β-FeB (Pnma), spins ferromagnetic / r²SCAN / net moment: 0.98 μB per atom [experiment: FeB (beta-FeB type, Pnma): saturation moment per atom 0.55 μB (4 K, magnetometry)]
ordered Ba0.5Sr0.5HfO3 (P4/mmm, No. 123) / HSE06@PBE / calculated band gap: 5.46 eV
RhCoCuNi intermetallic (Pmm2, No. 25), Pmm2 order with 100% unlike pairs / AM05 / density of states within about 0.4 eV of the Fermi level: 1.279 states/eV per atom / spin polarisation near the Fermi level: -52.93 % / largest spin moment on one atom: 1.897 μB
Pd3Au3In2 intermetallic (R-3m, No. 166) / GGA-PBE / density: 13.30 g/cm³ / mean distance to the nearest neighbour: 2.784 Å / lattice constant a: 4.621 Å / lattice constant c: 23.09 Å / mean distance from the In site to its 10 nearest neighbours: 2.917 Å
ordered LaGa0.5Al0.5O3 (R-3, No. 148) / MACE-MPA-0 (machine-learned potential) / lowest optical phonon at the zone centre (negative if imaginary): 41.67 cm⁻¹
Hf3P2S3 (P-62m, No. 189) / SevenNet-l3i5 (machine-learned potential) / volume: 19.3 Å³ per atom
GaAl2PAs2 (P3m1), -0.5% uniaxial strain along [0001] / GGA-PBE / calculated smallest direct gap: 1.240 eV
PtCuAl intermetallic (Imm2, No. 44) / WC / density of states within about 0.2 eV of the Fermi level: 0.295 states/eV per atom / mean Fermi velocity: 9.186 10⁵ m/s